Within hybrid DFT (HSE06), D022 TaAl3 (I4/mmm) (-0.5% biaxial strain in the (100) plane) is found to have a cell volume per atom of 15.6 Å³/atom. When unstrained TaAl3 (I4/mmm) is measured, the volume is 15.75 Å³/atom (293 K, diffraction). Within hybrid DFT (HSE06), PbSi3CGe3 (#160) is found to have a cell volume per atom of 20.5 Å³/atom. Within PET-OMat-S (machine-learned potential), ReO3 (P4/mmm) is found to have a cell volume per atom of 13.6 Å³/atom. In the lab, ReO3 (Pm-3m) shows a volume of 13.02 Å³/atom (diffraction). Within DFT (LDA), Sr2AsCl (#166) ((0001) biaxial strain, ε = +2%) is found to have a cell volume per atom of 29.2 Å³/atom. delta′-NbN (P63/mmc) (+0.5% biaxial strain in the (11-20) plane) was studied in mBEEF, where its cell volume per atom equals 10.6 Å³/atom. In experiments on unstrained NbN (P63/mmc), the volume is 10.55 Å³/atom (diffraction). Within DFT (PBEsol), SnPtMgLi (#216) is found to have a cell volume per atom of 16.5 Å³/atom. As measured, it has a volume of 16.36 Å³/atom (diffraction). Within rigid-ion Morse (force field), SnSi3O8 (#12) is found to have a cell volume per atom of 9.2 Å³/atom. GaBP2 (#8) was studied in PET-OMAD-S (machine-learned potential), where its cell volume per atom equals 15.4 Å³/atom. Within MACE-MPA-0 (machine-learned potential), ScK3Cl6 (#148) (+0.8% uniaxial strain parallel to [0001]) is found to have a cell volume per atom of 31.9 Å³/atom. Within DFT (LDA), HfNi4Al3 (P4/mmm) is found to have a cell volume per atom of 12.4 Å³/atom. Within DFT (r2SCAN), Bi3SbIn4O12 (#6) is found to have a cell volume per atom of 13.7 Å³/atom. Within hybrid DFT (HSE06), Fe2PtPd (P4/mmm) (+0.8% biaxial strain in the (001) plane) is found to have a cell volume per atom of 14.3 Å³/atom. Within HSEsol, TiW2Al (#44) is found to have a cell volume per atom of 15.5 Å³/atom. Within DFT (r2SCAN), AlB5P5As (#6) is found to have a cell volume per atom of 13.4 Å³/atom. Within PET-OMAD-S (machine-learned potential), CdRbPBr3Cl3 (#1) is found to have a cell volume per atom of 33.0 Å³/atom. YCsSSe (#160) was studied in BLYP, where its cell volume per atom equals 33.0 Å³/atom. Na2Sn2O5 (C2/m) was studied in DFT (r2SCAN), where its cell volume per atom equals 16.2 Å³/atom. PbGe7 (#146) was studied in DFT (PBEsol), where its cell volume per atom equals 22.4 Å³/atom. Within EAM (force field), Ni5Mo (#65) (external pressure of 4 GPa) is found to have a cell volume per atom of 11.2 Å³/atom. SnGe (#12) (external pressure of 2 GPa) was studied in r²SCAN+rVV10, where its cell volume per atom equals 27.4 Å³/atom. W2SeSTe2 (P1) was studied in rVV10, where its cell volume per atom equals 23.9 Å³/atom. aluminum sulfide (Al2S3) (#109) was studied in AM05, where its cell volume per atom equals 24.0 Å³/atom. Within DFT (LDA), ZrGeSb (P4/nmm) (-1% uniaxial strain along [001]) is found to have a cell volume per atom of 20.1 Å³/atom. Pb2Si3Ge3 (#8) was studied in DFT (r2SCAN), where its cell volume per atom equals 25.6 Å³/atom. LuCuS2 (#166) was studied in PET-OMat-S (machine-learned potential), where its cell volume per atom equals 18.3 Å³/atom. In the lab, LuCuS2 (Pnma) shows a volume of 20.06 Å³/atom (diffraction). InSc2YN (#123) was studied in WC, where its cell volume per atom equals 18.7 Å³/atom. Ge6STe5 (#164) was studied in r²SCAN+rVV10+SOC, where its cell volume per atom equals 25.0 Å³/atom. chalcopyrite copper gallium sulfide (-1% uniaxial strain parallel to [110]) was studied in DFT (r2SCAN), where its cell volume per atom equals 18.5 Å³/atom. Experiment gives unstrained CuGaS2 (I-42d) a volume of 18.72 Å³/atom (diffraction). Cd7MgTe8 (#156) was studied in DFT (r2SCAN), where its cell volume per atom equals 35.1 Å³/atom. Co8Si3Ge (Pm-3m) was studied in PET-OMat-S (machine-learned potential), where its cell volume per atom equals 12.5 Å³/atom. Within PET-MAD-S 1.6 (machine-learned potential), BeNaAs (#187) is found to have a cell volume per atom of 19.0 Å³/atom. In experiments on BeNaAs (P63/mmc), the volume is 18.85 Å³/atom (diffraction). Li2CdTi6C3 (Cm) was studied in DFT (PBEsol), where its cell volume per atom equals 14.5 Å³/atom.